Computed values

At the r2SCAN meta-GGA level, rhombohedral ScInO3 (space group R3c) ((10-10)-plane biaxial strain: -0.5%) shows an elastic strain energy of 0.516 meV per atom and a direction-averaged in-plane stress σ_ip (positive for tension) of -1.359 GPa.
According to MACE-MPA-0 (machine-learned potential), orthorhombic In3As2Sb (space group Imm2) has a bulk modulus B of 46 GPa.
According to GFN1-xTB (tight binding), GeSi6 (space group R3m) (+1.5% shear strain between [11-20] and [1-100]) has a theoretical band gap of 0.25 eV.
According to DFT (PBEsol), rhombohedral HfSnO4 (space group R-3m) has a formation enthalpy of -2.58 eV atom⁻¹.
According to revPBE, PbAlS2F (space group P4/mmm) has a CBM effective mass of 0.14 m_e.
According to rSCAN, monoclinic SnWSe4 (space group P2/m) has a theoretical band gap of 0.00 eV.
According to rVV10, trigonal Ge2V2Te5 (space group P-3m1) (+3% shear, axes [1-100] and [11-20]) has an average nearest-neighbor distance of 2.852 angstrom, a distance from vanadium to the closest atom in its first coordination shell of 2.737 angstrom and a distance from vanadium to the furthest atom in its first coordination sphere of 2.968 angstrom.
At the HSE06 hybrid DFT level, rhombohedral SrLaFe2O6 (space group R32) shows a theoretical band gap of 0.00 eV.
Measurements on KMgF3 (Pm-3m) find a volume of 12.67 Å³/atom (diffraction). At the DFT (PBEsol) level, perovskite KMgF3 shows an average volume per atom of 12.7 Å³ per atom.
According to r²SCAN+rVV10, tetragonal Ca2ScVO6 (space group I4/m) ((001)-plane biaxial strain: -1%) has a theoretical band gap of 1.95 eV.
At the DFT (PBEsol) level, monoclinic TaNbO5 (space group P21/m) shows a distance from tantalum to the closest atom in its first coordination shell of 1.929 angstrom and a distance from tantalum to the furthest atom in its first coordination sphere of 2.150 angstrom.
At the DFT (PBE) level, rhombohedral Fe2CoNi (space group R3m) shows a net magnetic moment μ of 1.85 μB per atom.
At the HSE06 hybrid DFT level, trigonal Rb4GaVF12 (space group P-3m1) (uniaxial strain ε = -1.5% along [0001]) shows a theoretical band gap of 2.75 eV.
At the PET-OMAD-S (machine-learned potential) level, tetragonal In2AlPSb2 (space group I-4m2) shows a bulk modulus B of 51 GPa.
At the DFT (PBE) level, orthorhombic NaCr4Bi12 (space group Immm) shows an average volume per atom of 29.4 Å³ per atom.
According to DFT (PBE), Cs2BrI (space group P4/mmm) has an average volume per atom of 46.4 Å³ per atom.